First-principles data

Q: What does HSE give for Al8PAs5Sb2 (R3m)?
A: The calculated smallest direct gap is 1.504 eV.

Q: What does MACE-MPA-0 (machine-learned potential) give for ScYO3 (R-3) (remark: without LO-TO splitting)?
A: The highest zone-center phonon is 583 cm-1.

Task: estimate the PET-OMat-S (machine-learned potential) result for WCrFe (Imma).
Answer: bulk modulus 240 GPa

Task: estimate the SevenNet-0+D3(BJ) (machine-learned potential) result for PSF3 (Pmn21) (remark: doubtful: it relaxed to a cell whose proportions differ from the given one's by over 8%).
Answer: formation energy -1.94 eV/atom

Task: estimate the GGA-PBEsol result for LuSF (R-3m) (+3.38% shear strain between [0001] and [11-20]).
Answer: lowest optical phonon at the zone centre (negative if imaginary) 42.01 cm⁻¹, mean electronic relative permittivity 5.204 and long-wavelength refractive index (mean over directions) 2.281

Task: estimate the HSEsol result for orthorhombic Ba2HfOS3 (Immm).
Answer: calculated smallest direct gap 2.518 eV

Q: What does GGA-PBEsol give for rhombohedral PbReF6 (R-3m)?
A: The magnetic moment is 0.38 μB/atom.

Q: What does HSE give for tetragonal ordered Sr2Zn0.5Cd0.5Si2OS6 (P-4) (+1% strain applied along the [100] axis)?
A: The lattice constant c is 6.201 Å, the density is 3.150 g/cm³, the mean distance to the nearest neighbour is 2.180 Å, the shortest distance from Si to its first shell of neighbours is 1.672 Å, the longest distance from Si to its first shell of neighbours is 1.673 Å and the mean transverse strain is -0.276 %.

Q: What does PET-MAD-S 1.6+D3(BJ) (machine-learned potential) give for C4H6Cl10Sn4 (P-1)?
A: The bulk modulus is 8 GPa.

Task: estimate the rev-vdW-DF2 result for HfO2 (P42/mnm) (on the lattice of TaO2).
Answer: calculated band gap 3.34 eV
Measurements on HfO2 (phase not stated) find a band gap of 6.0 eV (gate oxide).

Task: estimate the GGA-PBEsol result for CoPt2Pd5 (I4/mmm).
Answer: volume 14.2 Å³/atom

Q: What does PET-OMat-S (machine-learned potential) give for Zr5AlC2 (P-6m2)?
A: The elastic constant C44 is 46.24 GPa, the Poisson's ratio (Hill average) is 0.270, the longitudinal speed of sound in a polycrystal is 5.765 km/s, the transverse speed of sound in a polycrystal is 3.238 km/s and the elastic Debye temperature is 408.8 K.

Q: What does DD-r²SCANH give for orthorhombic carbon diselenide (Cmce) (under 3 GPa pressure)?
A: The calculated band gap is 2.24 eV.

Q: What does GGA-PBEsol give for hexagonal ordered PbSe0.8Te0.2 (P63/mmc)?
A: The electron effective mass is 0.20 m_e.

Q: What does LDA give for hexagonal HfScZn4 (P63mc)?
A: The density of states within about 0.4 eV of the Fermi level is 0.915 states/eV per atom.

Q: What does LDA give for tetragonal MnPdNiGa (I-4m2)?
A: The magnetic moment is 0.98 μB/atom.

Q: What does PET-OMAD-S (machine-learned potential) give for α-molybdenum diboride (-0.5% strain applied along the [1-100] axis)?
A: The volume is 8.6 Å³/atom.
In the lab, unstrained MoB2 (P6/mmm) shows a volume of 8.36 Å³/atom (diffraction).

Q: What does revTPSS give for monoclinic NaLiLuSbS4 (P2/m) (remark: doubtful)?
A: The electron effective mass is 0.40 m_e.

Task: estimate the SevenNet-l3i5+D3(BJ) (machine-learned potential) result for triclinic C6H11NO5 (P1).
Answer: bulk modulus 18 GPa

Q: What does GGA-PBEsol give for tetragonal Sr2Ag2NiO2Se2 (I4/mmm)?
A: The density of states within about 0.2 eV of the Fermi level is 0.497 states/eV per atom, the spin polarisation near the Fermi level is -55.44 % and the largest spin moment on one atom is 0.592 μB.

Q: What does GGA-PBEsol give for TaPt5 (P-62m)?
A: The volume is 15.3 Å³/atom.

Task: estimate the SCAN+rVV10 result for tetragonal Cs2PbF2I4 (I4/mmm) (remark: doubtful: it includes the strain energy of another functional's geometry).
Answer: formation energy -1.58 eV/atom

Task: estimate the rVV10 result for C8H4I2O2 (C2/c).
Answer: lowest optical phonon at the zone centre (negative if imaginary) 33.94 cm⁻¹

Q: What does HSE give for HfVO4 (C2/m) (+2.4% biaxial strain in the (001) plane)?
A: The magnetic moment is 0.17 μB/atom.